Simulation summary

Ag2CdGeSe2Te2 in P1 by PET-MAD-S 1.6 (machine-learned potential) -> shear modulus (Hill average) 8.24 GPa, Young's modulus (Hill average) 23.09 GPa, Poisson's ratio (Hill average) 0.402, longitudinal speed of sound in a polycrystal 2.971 km/s, transverse speed of sound in a polycrystal 1.202 km/s, elastic Debye temperature 130.9 K
PbAg₂AlSe₄ in I222 by HSE06 -> calculated band gap 0.0 eV
Li5HCl4 in I4/mmm by PBEsol -> elastic Debye temperature 463.9 K
manganese(II) dicyanamide in P4₂/mnm by PBEsol (remark: not the ground state; without LO-TO splitting) -> highest zone-center phonon frequency 2308 cm-1
aluminium selenide in Pna2₁, pressure: 1.5 GPa by PET-MAD-S 1.6 (machine-learned potential) -> volume 21 Å³/atom; vs experiment: Al2Se3 (Cc) at ambient pressure: volume 24.63 Å³/atom (diffraction)
brownmillerite Sr2In2O5 in Ima2, +1.6% biaxial strain in the (100) plane by r²SCAN -> mean electron effective mass 0.31 m_e
C₂N₂S in Pbca by N12 -> mean electron effective mass 1.72 m_e
Pb2CdS3 in I4/mmm, +1% biaxial strain in the (110) plane by r²SCAN -> volume 25 Å³/atom
C₆H₁₀S₂ in P2₁/c, (001)-plane biaxial strain: +0.75% by r2SCAN+rVV10 -> hole mass (harmonic mean over directions) 1.521 m_e
Hf₂ZrCo₉ in R3̄m by LDA (remark: doubtful: it includes the strain energy of another functional's geometry) -> formation energy -0.4 eV/atom
BaMgC₂N₄ in R3̄m by PBEsol -> mean electron effective mass 0.73 m_e
vanadium(III) fluoride in Pm3̄m by PBEsol -> net magnetic moment 0.5 μB/atom